[PBEsol] MnGa in P213, on the lattice of MnSi (remark: without LO-TO splitting): maximum zone-center phonon frequency (no LO-TO splitting) = 391 1/cm
[r2SCAN+D3(BJ)] rock-salt CaO in Fm-3m, +0.8% uniaxial strain along [110] (remark: without LO-TO splitting): maximum zone-center phonon frequency (no LO-TO splitting) = 298 1/cm [measured: unstrained CaO (Fm-3m): highest zone-centre phonon = 311 cm⁻¹]
[r2SCAN] corundum-type In₂O₃, (112̄0) plane strained biaxially by -1.5% (remark: without LO-TO splitting): maximum zone-center phonon frequency (no LO-TO splitting) = 625 1/cm [measured: unstrained In2O3 (R-3c): highest zone-centre phonon = 590.3 cm⁻¹ (powder, room-temperature Raman scattering)]
[PBEsol] tetragonal CaHg₂Mg₂ in I4/mmm (remark: without LO-TO splitting): maximum zone-center phonon frequency (no LO-TO splitting) = 268 1/cm
[r2SCAN] rock-salt NbC in Fm-3m, +1.5% uniaxial strain along [111] (remark: without LO-TO splitting): maximum zone-center phonon frequency (no LO-TO splitting) = 504 1/cm [measured: unstrained NbC (Fm-3m): zone-centre TO phonon = 17 THz (zone-centre optical mode, TO and LO not distinguished)]
[MACE-MPA-0 (machine-learned potential)] BaPtBiO6 in P312, -0.5% uniaxial strain along [11-20] (remark: without LO-TO splitting): maximum zone-center phonon frequency (no LO-TO splitting) = 566 1/cm
[r2SCAN] orthorhombic Cu₂Se₃Si in Imm2 (remark: without LO-TO splitting): maximum zone-center phonon frequency (no LO-TO splitting) = 427 1/cm
[SevenNet-l3i5 (machine-learned potential)] tetragonal Au₂CuIn₂Pd in P4̄m2 (remark: without LO-TO splitting): maximum zone-center phonon frequency (no LO-TO splitting) = 159 1/cm
[HSE06] rhombohedral BaCaCdPd in R3m (remark: without LO-TO splitting): maximum zone-center phonon frequency (no LO-TO splitting) = 191 1/cm
[rVV10] Sn2ZrS3Se3 in P3m1, at 2 GPa (remark: without LO-TO splitting): maximum zone-center phonon frequency (no LO-TO splitting) = 319 1/cm
[PET-OMAD-S (machine-learned potential)] orthorhombic Al₂MoW in Pmmm (remark: without LO-TO splitting): maximum zone-center phonon frequency (no LO-TO splitting) = 384 1/cm
[r2SCAN] rhombohedral Ba₃Lu₄O₉ in R32, +5.4% [112̄0]/[11̄00] shear strain (remark: without LO-TO splitting): maximum zone-center phonon frequency (no LO-TO splitting) = 692 1/cm
[AM05] rhombohedral MgSe₂ in R3̄m, (0001) plane strained biaxially by +2.4% (remark: without LO-TO splitting): maximum zone-center phonon frequency (no LO-TO splitting) = 273 1/cm
[rVV10] 1T-NbSe₂, at 8 gigapascals (remark: without LO-TO splitting): maximum zone-center phonon frequency (no LO-TO splitting) = 312 1/cm
[HSEsol] triclinic AuBiO₈W₂ in P1̄ (remark: without LO-TO splitting): maximum zone-center phonon frequency (no LO-TO splitting) = 948 1/cm
[HSE06] trigonal C₄HfMo₂Si in P3m1 (remark: without LO-TO splitting): maximum zone-center phonon frequency (no LO-TO splitting) = 789 1/cm
[PBEsol] hexagonal Co₃N in P6̄m2 (remark: without LO-TO splitting): maximum zone-center phonon frequency (no LO-TO splitting) = 553 1/cm
[r2SCAN] trigonal BaBr₆Ca₂ in P3̄1m, +2.4% [0001] uniaxial strain, lateral dimensions fixed (remark: without LO-TO splitting): maximum zone-center phonon frequency (no LO-TO splitting) = 207 1/cm
[HSE06] tetragonal AlSn₂Y in I4/mmm (remark: without LO-TO splitting): maximum zone-center phonon frequency (no LO-TO splitting) = 226 1/cm
[SevenNet-0 (machine-learned potential)] monoclinic CrIr₁₀Ta in C2/m (remark: without LO-TO splitting): maximum zone-center phonon frequency (no LO-TO splitting) = 200 1/cm
[PET-OMat-S+D3(BJ) (machine-learned potential)] orthorhombic AsFO in Pna2₁ (remark: doubtful: it relaxed to a cell whose proportions differ from the given one's by over 8%; without LO-TO splitting): maximum zone-center phonon frequency (no LO-TO splitting) = 762 1/cm
[HSE06] orthorhombic Ba₃Y in Cmmm (remark: without LO-TO splitting): maximum zone-center phonon frequency (no LO-TO splitting) = 100 1/cm
[LDA] hexagonal GeSi in P6₃mc, +1% (101̄0) biaxial strain, out-of-plane dimension fixed (remark: without LO-TO splitting): maximum zone-center phonon frequency (no LO-TO splitting) = 408 1/cm [measured: Si0.5Ge0.5 (diamond-type random alloy, Fd-3m): highest zone-centre phonon = 490 cm⁻¹ (film, 300 K, Raman scattering)]
[PBEsol] orthorhombic Ba₂GeSn in Amm2, (001) plane strained biaxially by +0.75% (remark: without LO-TO splitting): maximum zone-center phonon frequency (no LO-TO splitting) = 163 1/cm
[r2SCAN+D3(BJ)] GeF4 in I-43m (remark: without LO-TO splitting): maximum zone-center phonon frequency (no LO-TO splitting) = 753 1/cm
[HSE06] tetragonal InY₂Zn in P4/mmm, -2.4% [001] uniaxial strain (remark: without LO-TO splitting): maximum zone-center phonon frequency (no LO-TO splitting) = 164 1/cm
[rVV10] H4SnP2F2 in C2/m, -1% biaxial strain in the (001) plane (remark: without LO-TO splitting): maximum zone-center phonon frequency (no LO-TO splitting) = 2400 1/cm
[MACE-MPA-0 (machine-learned potential)] Sr2SiO4 in I4/mmm (remark: without LO-TO splitting): maximum zone-center phonon frequency (no LO-TO splitting) = 579 1/cm
[PBEsol] tetragonal GeMo in P4/nmm (remark: doubtful: the smearing may have much effect on the result; without LO-TO splitting): maximum zone-center phonon frequency (no LO-TO splitting) = 250 1/cm
[PBEsol] tetragonal FH₂MgRb in P4/mmm (remark: without LO-TO splitting): maximum zone-center phonon frequency (no LO-TO splitting) = 1097 1/cm
[r2SCAN] rhombohedral Mg₃S₃SeZn in R3m (remark: without LO-TO splitting): maximum zone-center phonon frequency (no LO-TO splitting) = 397 1/cm
[PBEsol] trigonal BaMg₂P₂ in P3̄m1 (remark: without LO-TO splitting): maximum zone-center phonon frequency (no LO-TO splitting) = 302 1/cm